According to Stillinger-Weber (force field), HgCd6S3Te4 (space group R3m) (remark: without LO-TO splitting) has a maximum zone-center phonon frequency (no LO-TO splitting) of 349 cm^-1.
At the DD-RSH-CAM level, AgLuO2 (space group P63/mmc) (sheared by +2.25% between the [0001] and [1-100] axes) shows a calculated VBM–CBM gap of 4.32 eV.
According to SCAN+rVV10, D03 AlCu3 (-1.5% biaxial strain parallel to (110)) has a volume per atom of 11.5 Å3/atom.
At the MACE-MPA-0 (machine-learned potential) level, In2AsSb (space group Aem2) shows a formation energy per atom of -0.17 eV atom⁻¹.
According to OFR2, C4H8N2O4 (space group C2/m) (remark: doubtful) has an electron band mass of 1.84 mₑ.
At the WC level, FeScGe (space group I4/mmm) (nonmagnetic calculation) shows a density of states within about 0.4 eV of the Fermi energy of 0.614 states/eV per atom.
At the LDA+SOC level, hexagonal Mn3Ge (space group P63/mmc) (+1.5% [0001] uniaxial strain) shows a net magnetization of 1.52 μB/atom. As measured, unstrained Mn3Ge (D0_22, I4/mmm) has a saturation moment per atom of 0.23 μB (298 K, composition Mn3.4Ge).
According to MACE-MPA-0 (machine-learned potential), RuAl2 (space group I4/mmm) has a volume per atom of 13.8 Å3/atom.
At the HSE06 hybrid DFT level, AlIrTiCa (space group P4/nmm) (-1.5% biaxial strain parallel to (110)) shows a calculated VBM–CBM gap of 0.00 eV.
According to HSE03, Cu5AgNi2 (space group C2/m) has a calculated VBM–CBM gap of 0.00 eV.
At the HSE06 hybrid DFT level, rhombohedral NiLaO3 (under biaxial strain of +3% in the (0001) plane, other dimensions fixed) shows a calculated VBM–CBM gap of 0.00 eV. Measurements on unstrained NiLaO3 (R-3c) find a band gap of 0 eV (a metal, no gap).
At the r2SCAN meta-GGA level, SbAl3N2P2 (space group P3m1) shows a density of states within about 0.2 eV of the Fermi energy of 0.173 states/eV per atom.